[vdW-DF3-opt2] Li2SiO3 (lithium metasilicate) (space group Cmc2_1, orthorhombic): atomic volume = 10 Å³ per atom [measured: volume 9.84 Å³/atom (diffraction)]
[DFT (PBEsol)] CsCl-type RuGa: atomic volume = 13 Å³ per atom [measured: volume 13.64 Å³/atom (diffraction)]
[HSE06 hybrid DFT] C14 ScFe2 (space group P63/mmc): atomic volume = 16 Å³ per atom [measured: ScFe2 (Fd-3m): volume 14.53 Å³/atom (diffraction)]
[B3LYP] NaAl11O17 (space group P63/mmc): atomic volume = 11 Å³ per atom [measured: volume 10.53 Å³/atom (diffraction)]